Crystal	Symmetry	System	measured	Method	Remark	Volume [Å³/atom]
monoclinic ScS₂	C2/m, no. 12	-	-	HSE06	-	19.5
CoAg2Ni6Cu6	Fmm2	at 6 GPa	-	PBEsol	-	11.3
rhombohedral Zr₂WTi₂C₅	R3̄m, no. 166	at p = 8 GPa	-	HSE06	-	10.8
orthorhombic GeMgSe₂	Cmc2₁, no. 36	-	-	r2SCAN	doubtful: it relaxed to a cell whose proportions differ from the given one's by over 8%	25.4
monoclinic Rb₄TeSSe₄	Cm, no. 8	(100) in-plane biaxial strain of +0.8%	-	MACE-MPA-0 (machine-learned potential)	-	37.4
tetragonal carbon dioxide (CO₂)	P4₂/mnm, no. 136	-	CO2 (Pa-3): volume 14.82 Å³/atom (150 K, diffraction)	rVV10	doubtful: two programs disagree under rVV10	14.0
monoclinic GeSi₅	P2/c, no. 13	(001) in-plane biaxial strain of +2%	-	r2SCAN	-	21.1
Hf3SnS5Te3	P3m1	-	-	r2SCAN+rVV10	-	25.7
cubic methane (CH₄)	I4̄3m, no. 217	at p = 0.5 GPa	-	HSE06+D3	doubtful: two programs disagree under rVV10	8.5
tetragonal Cs₃H₂F	I4/mmm, no. 139	-	-	PET-MAD-S 1.6 (machine-learned potential)	-	30.0
monoclinic La₄PdPt₃Si₄	C2, no. 5	(001) in-plane biaxial strain of +2%	-	PET-OMat-S (machine-learned potential)	-	22.7
orthorhombic MgZnGa₂Al₂O₈	Imm2, no. 44	-	-	r2SCAN+D4	-	9.8
orthorhombic Nb₃Mo₂Rh	Cmmm, no. 65	-	-	r2SCAN	-	16.5
GaB5P6	P3m1	+1.5% biaxial strain in the (10-10) plane	-	PBEsol	-	13.0
TaNb5P6	Amm2	-3% biaxial strain in the (100) plane	-	LDA	-	14.8
Mn3Si	Fm-3m	+0.5% biaxial strain in the (001) plane	unstrained Mn3Si (Fm-3m): volume 11.67 Å³/atom (diffraction)	MACE-MPA-0 (machine-learned potential)	-	10.9